Simulation summary

formula	space group	case	theory	theoretical E<sub>g</sub> [eV]	experiment
Ca2LaNbO6	P21	-	HSE06	5.3	-
KY<sub>2</sub>BiS<sub>6</sub>	Cm	-	HSE06+D3	2.7	-
InPS<sub>4</sub>	I-4	-	HSE06	3.5	band gap = 3.44 eV
Sc2Cl3	C2/m	no spin	HSEsol	1.1	-
cadmium metaarsenate	P-31m	-	HSE06	4.2	-
HgTe	P2/c	-	HSE06	1.0	HgTe (zincblende, F-43m): band gap = 0.0 eV (298 K, zero-gap, direct)
LiBePO4	I-4	-	DD-RSH-CAM	11.4	-
Th<sub>2</sub>(CN<sub>2</sub>)N<sub>2</sub>	P-1	-	HSE06	3.2	-